Within DSH, CaWS4 in I41/a is found to have a computed band gap of 2.0 eV.

Within HSE06 hybrid DFT, MgCd₂Se₃ in Cmc2₁, No. 36 is found to have a computed band gap of 2.3 eV.

Within r2SCAN0, ordered Sc₀.₂₅Ga₀.₂₅Al₀.₅N in P3m1, No. 156 is found to have a computed band gap of 5.0 eV.

ordered In₀.₅Al₀.₅As₀.₇₅Sb₀.₂₅ in R3m, No. 160 ([1-100] axis strained uniaxially by +1%) was studied in HSE06 hybrid DFT, where its computed band gap equals 0.2 eV.

Within DSH, KYS2 in P-3m1 (on the lattice of KBiS2) is found to have a computed band gap of 4.4 eV. When KYS2 (R-3m) is measured, the band gap is 4.01 eV (doped, band edge in photoluminescence excitation).

Within DD-RSH-CAM, CdZnGeSe₄ in I-4, No. 82 ([100] axis strained uniaxially by -1.2%) is found to have a computed band gap of 2.1 eV.

Within evGW0@r2SCAN, BaCu₂HfS₄ in I222, No. 23 is found to have a computed band gap of 2.3 eV.

KAlSe₂ in I-42d, No. 122 was studied in rev-vdW-DF2, where its computed band gap equals 2.5 eV.

Within r2SCAN50, grumiplucite (HgBi₂S₄) is found to have a computed band gap of 4.2 eV. Experiment gives it a band gap of 1.41 eV (powder, diffuse reflectance).

AuSBr in P-1, No. 2 was studied in DSH, where its computed band gap equals 1.0 eV.

Y₃Ru₂Ni in P4/mmm, No. 123 was studied in HSE06 hybrid DFT, where its computed band gap equals 0.0 eV.

Within LC-ωPBE, SiTe2 in I-42d is found to have a computed band gap of 6.1 eV.

Within DD-RSH-CAM, ordered CaCu₂Se₀.₅S₁.₅ in Cm, No. 8 is found to have a computed band gap of 2.7 eV.

Hf₂TiS₅Se in Cm, No. 8 was studied in HSE06 hybrid DFT, where its computed band gap equals 1.2 eV.

SrSnS2 in R-3m was studied in HSE06 hybrid DFT, where its computed band gap equals 1.9 eV.

Within AM05, ordered BCl₀.₅Br₂.₅ in Pm, No. 6 (P = 2 GPa) is found to have a computed band gap of 3.4 eV.

CaTlSbBr₂Cl₄ in C2, No. 5 was studied in HSE06 hybrid DFT, where its computed band gap equals 3.7 eV.

Al5C3N in P63mc was studied in DFT-LDA, where its computed band gap equals 0.8 eV. As measured, Al5C3N (alloy, P63/mmc) has a band gap of 2.2 eV.

Within mTASK, PbCd₃S₄ in Cm, No. 8 (under biaxial strain of +1% in the (100) plane) is found to have a computed band gap of 2.6 eV.

hexagonal delafossite ScCuO₂ was studied in HSE06 hybrid DFT, where its computed band gap equals 3.9 eV. In the lab, ScCuO2 (phase not stated) shows an optical gap of 3.3 eV.

Within DFT (PBEsol), CaLa₂Mg in P4mm, No. 99 (lattice fixed to that of CaLa₂Zn) is found to have a computed band gap of 0.0 eV.

Within HSE06+D3(BJ), ScSeCl in P6₃mc, No. 186 is found to have a computed band gap of 2.9 eV.

In₂Al₅As₄Sb₃ in R3m, No. 160 (lattice fixed to that of Ga₂Al₅As₄Sb₃) was studied in LC-ωPBE, where its computed band gap equals 4.4 eV.

AuAg₄ in I4/m, No. 87 was studied in r2SCAN meta-GGA, where its computed band gap equals 0.0 eV.